Simulation summary

| Compound | Symmetry | Case | observed | Theory | Remark | Result |
|---|---|---|---|---|---|---|
| Ba2Pd7Hg3O14 | C2/m | neutral B interstitial, 26-atom cell | - | PBEsol | - | density of states within about 0.4 eV of the Fermi level 0.288 states/eV per atom |
| tetragonal ordered Hf₀.₇₅Ti₀.₂₅N | I4/mmm | carbon atom occupying a nitrogen lattice site (C_N) (next to 4 Hf and 2 Ti), 1-in-16 replacement | - | PBE | - | density of states within about 0.4 eV of the Fermi level 0.348 states/eV per atom |
| trigonal Hf₄TaS₆Te₄ | P3̄m1 | chlorine atom occupying a tellurium lattice site (Cl_Te) (site 2 of 2), 1-in-16 replacement | - | r²SCAN+D3(BJ) | - | density of states within about 0.4 eV of the Fermi level 0.339 states/eV per atom |
| triclinic Ga₄PAsSb₂ | P1 | - | - | r2SCAN | - | density of states within about 0.4 eV of the Fermi level 0.032 states/eV per atom |
| RhPt2 | P-3m1 | neutral Rh vacancy, under +1.5% of biaxial strain in the (0001) plane ({111} on the underlying cubic axes), 27-atom cell | - | WC | - | density of states within about 0.4 eV of the Fermi level 1.646 states/eV per atom |
| monoclinic BaN₂ | C2/c | zirconium atom occupying a barium lattice site (Zr_Ba), doped with 25% zirconium | - | r2SCAN | - | density of states within about 0.4 eV of the Fermi level 0.471 states/eV per atom |
| CoNiPd2 | P2/m | - | - | PBEsol | - | density of states within about 0.4 eV of the Fermi level 1.320 states/eV per atom; spin polarisation near the Fermi level -67.79 %; largest spin moment on one atom 1.943 μB; energy of mixing from CoPd and NiPd in the R-3m structure 2.199 meV/atom |
| monoclinic ordered PdSi₀.₂₅Ge₀.₇₅ | P2₁/m | gold atom occupying a palladium lattice site (Au_Pd) (site 2 of 4), doped with 12.5% gold | - | PBEsol | - | density of states within about 0.4 eV of the Fermi level 0.304 states/eV per atom |
| monoclinic ZrIrNi₂Si₄ | Pm | - | - | SCAN | - | density of states within about 0.4 eV of the Fermi level 0.339 states/eV per atom |
| face-centered cubic Ni | - | - | ordered moment 0.62 μB (for Ni, neutron scattering), plasma energy 4.88 eV (Drude fit by eye to infrared optical constants); Ni (Fm-3m): product of resistivity and mean free path 18.3 10⁻¹⁶ Ω m² (film, 295 K, by Fuchs' model, Fuchs-Sondheimer fit of resistivity against thickness) | PBEsol | - | density of states within about 0.4 eV of the Fermi level 1.535 states/eV per atom; spin polarisation near the Fermi level -64.80 %; largest spin moment on one atom 0.608 μB; Drude plasma energy (mean over directions) 7.193 eV; resistivity times mean free path, ρλ (mean over directions) 3.912 10⁻¹⁶ Ω m² |
| orthorhombic NbTi₃Si₄ | Pmmm | neutral vacant niobium site (Va_Nb), 32-atom supercell | - | PBEsol | - | density of states within about 0.4 eV of the Fermi level 0.657 states/eV per atom |
| monoclinic SnSi₃C₂Ge₂ | Pm | phosphorus atom occupying a carbon lattice site (P_C) (next to 3 Si and 1 Sn), doped with 25% phosphorus | - | LDA | - | density of states within about 0.4 eV of the Fermi level 0.135 states/eV per atom |
| monoclinic Ru₃MnO₈ | C2/m | - | - | PBE | - | density of states within about 0.4 eV of the Fermi level 0.610 states/eV per atom; spin polarisation near the Fermi level 6.01 %; largest spin moment on one atom 2.281 μB |
| tetragonal FeCo₂Ni | P4/mmm | copper atom occupying an iron lattice site (Cu_Fe), doped with 25% copper | - | LDA | - | density of states within about 0.4 eV of the Fermi level 1.098 states/eV per atom; spin polarisation near the Fermi level -51.52 %; net spin moment of the cell 22.67 μB; largest spin moment on one atom 2.524 μB |
| tetragonal TiNi₆Al | P4/mmm | neutral vacant titanium site (Va_Ti), 32-atom supercell | - | PBE | doubtful | density of states within about 0.4 eV of the Fermi level 0.823 states/eV per atom; spin polarisation near the Fermi level -32.83 % |
| tetragonal Nb₃B₂ | P4/mbm | - | - | LDA | - | density of states within about 0.4 eV of the Fermi level 0.334 states/eV per atom |
| CsCl-type ZrOs | - | cobalt atom occupying an osmium lattice site (Co_Os), doped with 6.25% cobalt | - | PBE | - | density of states within about 0.4 eV of the Fermi level 0.267 states/eV per atom; spin polarisation near the Fermi level 14.60 %; net spin moment of the cell 1.635 μB; largest spin moment on one atom 1.414 μB |
| orthorhombic Ge₂SiC | Pmm2 | phosphorus atom occupying a carbon lattice site (P_C), doped with 6.25% phosphorus | - | r2SCAN | doubtful: the cells may differ in a second way, such as a distortion that only some of them made, so their differences needn't come from the stated change | density of states within about 0.4 eV of the Fermi level 0.094 states/eV per atom |
| cubic YPtCu₄ | F4̄3m | neutral vacant platinum site (Va_Pt), 24-atom supercell | - | LDA | - | density of states within about 0.4 eV of the Fermi level 0.466 states/eV per atom |
| hexagonal Nb₃S₄ | P6₃/m | neutral carbon interstitial (Cᵢ), 28-atom supercell | - | PBE | - | density of states within about 0.4 eV of the Fermi level 0.314 states/eV per atom |
| orthorhombic Si₅Ge₂CSn₂ | Imm2 | - | - | PBEsol | - | density of states within about 0.4 eV of the Fermi level 0.155 states/eV per atom |
| monoclinic Al₄B₂O | Cm | - | - | r2SCAN | - | density of states within about 0.4 eV of the Fermi level 0.061 states/eV per atom; energy of mixing from B6O and Al6O in the R-3m structure 208.1 meV/atom |
| tetragonal LaRu₂P₂ | I4/mmm | cobalt atom occupying a ruthenium lattice site (Co_Ru), 1-in-10 replacement | - | PBEsol | - | density of states within about 0.4 eV of the Fermi level 0.521 states/eV per atom |
| tetragonal YCoGa₅ | P4/mmm | iron atom occupying a cobalt lattice site (Fe_Co), 1-in-4 replacement | - | PBE | - | density of states within about 0.4 eV of the Fermi level 0.361 states/eV per atom |